compound & symmetry & system & measured & method & remark & result \\
\hline
Se & C2221 & -0.5% uniaxial strain along [100] & unstrained Se (P3221): smallest direct gap = 1.95 eV (at an unstated temperature) & CAM-B3LYP & - & calculated minimum direct band gap 4.741 eV \\
C4H11NO2Te & Pmn2_1 & under 1.5 GPa & - & HLE16 & - & calculated minimum direct band gap 2.909 eV \\
S & P2_1/c & - & - & B1WC & - & calculated minimum direct band gap 3.408 eV \\
COTe & R3m & - & - & optB88-vdW & - & calculated minimum direct band gap 2.800 eV \\
PbBPO5 & P3_121 & under 1.5 GPa & - & HSE06 hybrid DFT & - & calculated minimum direct band gap 6.210 eV \\
YSc4AlN6 & P3m1 & - & - & HSE06 hybrid DFT & - & calculated minimum direct band gap 2.202 eV; Hill-averaged shear modulus GH 147.9 GPa; isotropic Young's modulus in the Voigt–Reuss–Hill (VRH) scheme 360.4 GPa; c11 418.7 GPa; c12 123.8 GPa; c13 92.51 GPa \\
B20 RuGe & P213 & +1.5% uniaxial strain along [001] & unstrained RuGe (B20 cubic, P213): band gap = 0.15 eV (ceramic, electrical resistivity) & r2SCAN0 & doubtful & calculated minimum direct band gap 1.445 eV \\
anticotunnite Li2O & - & +1.5% strain along [001], no Poisson relaxation & - & DFT-LDA & - & calculated minimum direct band gap 5.611 eV \\
C2H6N10O2 & P-1 & under 4.5 GPa & - & DD-r2SCANH & - & calculated minimum direct band gap 5.859 eV \\
YZrNO2 & I2_12_12_1 & - & - & DSH & - & calculated minimum direct band gap 4.525 eV \\
C14H8Se2 & P2_1/c & ε_biax = -1% in the (100) plane & - & DFT-LDA & - & calculated minimum direct band gap 2.300 eV \\
SrCu2O2 & I4_1/amd & ε_biax = -2% in the (100) plane & unstrained SrCu2O2 (tetragonal, I41/amd): band gap = 3.3 eV (direct) & HLE16 & - & calculated minimum direct band gap 2.423 eV \\
Mg6SSe4Te & P3m1 & - & - & HSE06@PBE & - & calculated minimum direct band gap 2.397 eV \\
Li3SbO4 & C2/m & - & - & r2SCAN meta-GGA & - & calculated minimum direct band gap 3.476 eV \\
PbCdTe2 & P-4m2 & - & - & WC & - & calculated minimum direct band gap 1.067 eV \\
K2PbCd2Te4 & C2/m & under uniaxial strain of -1% in the [100] direction & - & HSE06 hybrid DFT & - & calculated minimum direct band gap 2.142 eV; E_strain 0.497 meV per atom; applied uniaxial stress (σ > 0 for tension) -0.379 GPa \\
Na2AgTl3S6 & C2/m & - & - & mBJ & - & calculated minimum direct band gap 1.043 eV \\
KRb3Na2Ir2Br12 & Cm & - & - & DFT (PBEsol) & - & calculated minimum direct band gap 1.647 eV \\
CsLaS2 & R-3m & -0.8% biaxial strain in the (11-20) plane & - & HSE06@PBE & - & calculated minimum direct band gap 3.561 eV \\
ordered SnSe0.5Te0.5 & - & atomically thin sheet & - & HSE06 hybrid DFT & - & calculated minimum direct band gap 0.889 eV \\
C7H7FO4 & P-1 & - & - & HSE06+D3 & - & calculated minimum direct band gap 3.939 eV \\
InGa6P4Sb3 & Cm & - & - & HSE06 hybrid DFT & - & calculated minimum direct band gap 0.770 eV; median ħω of optical transitions 4.282 eV \\
CH4N2Te & P21/c & - & - & M06-HF & - & calculated minimum direct band gap 9.094 eV \\
CaGeAs2 & I-42d & - & - & optB86b-vdW & - & calculated minimum direct band gap 0.630 eV \\